Computed values

Crystal, Symmetry, Method, Result, experiment
SrRuO4, I41/a, Boltzmann equation in r2SCAN, "share of the lattice thermal conductivity that is tunnelling between modes at 300 K by the Boltzmann equation in r2SCAN 22.36 %; mean width of the phonons, as a share of their frequency, at 300 K by the Boltzmann equation in r2SCAN 4.45 %", -
zinc-blende GaP, F-43m, Boltzmann equation in r2SCAN, "share of the lattice thermal conductivity that is tunnelling between modes at 300 K by the Boltzmann equation in r2SCAN 0.39 %; ratio of the best direction's lattice thermal conductivity to the worst's at 300 K by the Boltzmann equation in r2SCAN 1.00; lattice thermal conductivity in its worst direction at 300 K by the Boltzmann equation in r2SCAN 102.09 W/(m K); mean width of the phonons, as a share of their frequency, at 300 K by the Boltzmann equation in r2SCAN 0.59 %; mean lattice thermal conductivity in r2SCAN at 300 K 102.1 W/(m K)", thermal conductivity 100 W/(m K) (300 K)